First-principles data

| Crystal | Space group | System | Method | Remark | Result | lab value |
|---|---|---|---|---|---|---|
| tetragonal LaOF | P4/nmm | -1.2% uniaxial strain along [110] | DFT (PBEsol) | - | lattice parameter a 4.019 Å; c lattice constant 5.793 Å; theoretical density 6.174 g/cc; mean nearest-neighbour distance 2.444 Å; smallest first-neighbour distance of fluorine 2.595 Å; maximum distance from F to its first-shell neighbors 2.897 Å | unstrained LaOF (CaF2 type, Fm-3m): density 6 g/cm³ (X-ray density from lattice constants, X-ray diffraction); unstrained LaOF (γ (tetragonal), P4/nmm): a = 4.08, c = 5.798 Å (298 K, powder X-ray diffraction) |
| YSc3P4 | R-3m | - | optB88-vdW | - | density of states within about 0.2 eV of the Fermi energy 0.120 states/eV per atom | - |
| HgCs2S2 | Pbam, no. 55 | - | DFT (PBEsol) | without LO-TO splitting | top zone-centre optical mode 372 cm⁻¹ | - |
| VMn2K3O8 | P-3m1, no. 164 | - | PBE+U | - | V/N 14.9 Å³ per atom | - |
| ordered W0.5Mo0.5O3 | P21/m, no. 11 | - | rev-vdW-DF2 | - | formation energy -2.15 eV/atom | - |
| spinel silicon nitride | - | biaxially strained by -1.6% in the (110) plane | r2SCAN meta-GGA | - | theoretical density 4.143 g/cc; mean nearest-neighbour distance 1.782 Å; smallest first-neighbour distance of silicon 1.746 Å; maximum distance from Si to its first-shell neighbors 1.868 Å; out-of-plane strain ε_⊥ for the (110) orientation 0.520 % | unstrained Si3N4 (γ, Fd-3m): density 3.93 g/cm³ (structural data) |
| SnSrHf2O6 | P4/mmm | at 12 GPa | HSE06 hybrid DFT | - | calculated direct band gap 4.134 eV | - |
| lead metastannate (PbSnO3) | P4mm, no. 99 | - | MS2 | - | calculated band gap E_g 1.70 eV | PbSnO3 (Fd-3m): band gap 2.8 eV (powder, UV-vis diffuse reflectance) |